First-principles data

PET-MAD-S 1.6 (machine-learned potential) gives AuPtScMg in F4̄3m, No. 216 a lowest q = 0 optical phonon frequency ν_opt (minus sign if imaginary) of 59.75 cm^-1. WC predicts that ordered Sn₀.₅Si₀.₅O₂ in Cmmm, No. 65 has an average volume per atom of 10.2 A^3/atom. revTPSS predicts that Ag2CdSnS2Se2 in Fmm2 (remark: doubtful: the gap is so narrow that the bands may be crossed or inverted) has a calculated minimum vertical band gap of 0.096 eV. DFT-r2SCAN gives PdLiCsF₆ in P312, No. 149 a calculated bandgap of 2.77 eV. DFT-r2SCAN predicts that Au₂SrBa₄S₇O in Cm, No. 8 has a ⟨d_NN⟩ for O of 2.054 angstrom and a ⟨d_NN⟩ for S of 2.398 angstrom. DFT-HSE06 predicts that ZrTi2CuIn2 in I4/mmm has a calculated bandgap of 0.00 eV. r2SCANh+SOC gives InBiO₃ in Cm, No. 8 a calculated minimum vertical band gap of 4.334 eV. DFT-r2SCAN predicts that AlRu in P4/mmm has an average volume per atom of 13.3 A^3/atom. In experiments on AlRu (Pm-3m), the volume is 13.39 Å³/atom (diffraction).